DFT results

Ni₄GeSi₃ (space group Pm), +0.5% uniaxial strain along [100] | DFT (PBE) | DOS near E_F (about ±0.2 eV): 0.303 states/eV per atom | elastic strain energy: 0.155 meV atom⁻¹ | tension-positive uniaxial stress: 0.929 GPa
RhCoPt2 (space group C2/m), +2% uniaxial strain along [001] | DFT (PBE) | magnetic moment per atom: 0.81 μB/atom
Pt₃Zn₃SnSb (space group Pmm2) | PET-MAD-S 1.6 (machine-learned potential) (remark: doubtful: it relaxed to a cell whose proportions differ from the given one's by over 8%) | lowest zone-centre optic mode frequency (negative when imaginary): 28.14 1/cm
Mg₂CdZnO₄ (space group P3m1), +1.2% biaxial strain in the (11-20) plane | DFT (PBE) | lowest zone-centre optic mode frequency (negative when imaginary): 53.21 1/cm
TaWS₂Se₂ (space group P3m1) | DFT (PBE) (remark: doubtful: it includes the strain energy of another functional's geometry) | E_form: -0.80 eV/atom
Hf₃TiO₈ (space group P4̄m2), on the lattice of Hf3ZrO8 | hybrid DFT (HSE06) | theoretical minimum vertical band gap: 3.753 eV
HfTi₄N₅ (space group Immm) | DFT (PBE) | longest Hf bond length in the first coordination shell: 2.205 Å
Ta₃Al₃C₅ (space group P6₃/mmc), -1% uniaxial strain along [1-100] | DFT (PBEsol) | average strain perpendicular to the loading direction: 0.295 %
HgIn₂As₂Br₂ (space group C2), +3.38% shear strain between [001] and [010] | DFT (PBE) | electron effective mass: 0.29 m0
Pb₂WMoO₈ (space group I4̄) | optB88-vdW (remark: doubtful: it includes the strain energy of another functional's geometry) | E_form: -2.16 eV/atom
HfVS₄ (space group P6̄m2), spins ferromagnetic | vdW-DF-C09 | DOS near E_F (about ±0.4 eV): 0.403 states/eV per atom | spin polarization near the Fermi level: -16.50 % | maximum local spin moment: 0.643 μB
HfSnS4 (space group P2/m) | r2SCAN+rVV10 (remark: without LO-TO splitting) | highest optical phonon frequency at Γ: 334 1/cm
In₅ScN₆ (space group P31m) | DFT (r2SCAN) | mean atomic volume: 15.4 Å³/atom
B2 RuAl (space group Pm3̄m) | DFT (PBEsol) | second-order elastic constant C44: 136.4 GPa | Poisson's ratio (Hill): 0.277 | longitudinal sound velocity v_l (polycrystalline): 6.806 km s⁻¹ | S-wave velocity of the polycrystalline material: 3.782 km s⁻¹ | elastic-constant Debye temperature T_D: 530.0 K; vs measured: Poisson's ratio = 0.28 (polycrystal, experimental column of Table 8)
half-Heusler TiNiSn | DFT (PBEsol) | cell length a: 5.870 Å | density ρ: 7.399 g/cm³ | ⟨d_NN⟩: 2.542 Å; vs measured: a = 5.931 Å (half-Heusler, synchrotron powder XRD), density = 7.14 g/cm³ (AgAsMg type, powder, X-ray density)
6H-SiC, -0.8% biaxial strain in the (0001) plane | DFT (PBE) | theoretical E_gap: 1.98 eV; vs measured: unstrained SiC (α (mainly 6H), P63mc): band gap = 2.86 eV (298 K)
FePtPdNi (space group Pmmm), at 4 GPa | WC | magnetic moment per atom: 1.17 μB/atom
CdMgTe₂ (space group P3m1), +0.8% biaxial strain in the (0001) plane | PBE+D3(BJ) | theoretical E_gap: 1.39 eV
BPO₄ (space group P1), -3% biaxial strain in the (001) plane | DFT (PBEsol) | cell length a: 4.326 Å | b: 4.388 Å | unit cell dimension c: 10.29 Å | density ρ: 3.067 g/cm³ | ⟨d_NN⟩: 1.458 Å | minimum first-shell distance around O: 1.337 Å; vs measured: BPO4 (tetragonal, I-4): density = 2.807 g/cm³ (X-ray density, hydrothermally grown)
MgZnW₂O₈ (space group P2), -0.5% uniaxial strain along [001] | PET-OMAD-S (machine-learned potential) | elastic strain energy: 0.163 meV atom⁻¹ | tension-positive uniaxial stress: -0.980 GPa
vaterite CaCO₃ (Ama2 model) | DFT (r2SCAN) | density ρ: 2.701 g/cm³ | ⟨d_NN⟩: 1.503 Å | cell length a: 8.544 Å | b: 6.358 Å | unit cell dimension c: 4.531 Å | smallest separation between any calcium atom and another atom: 2.354 Å; vs measured: a = 8.472, b = 7.157, c = 4.127 Å (293 K, diffraction, on the paper's own axes); CaCO3 (trigonal (marble), R-3c): density = 2.71 g/cm³
ScInN₂ (space group P3m1) | DFT (PBE) (remark: doubtful) | orientationally averaged effective hole mass (harmonic average): 0.556 m0
tetragonal YOCl (space group P4/nmm), +3.38% shear strain between [001] and [100] | DFT (r2SCAN) (remark: without LO-TO splitting) | highest optical phonon frequency at Γ: 525 1/cm
layered LiCoO₂ (space group R3̄m) | DFT (r2SCAN) | static dielectric constant: 13.2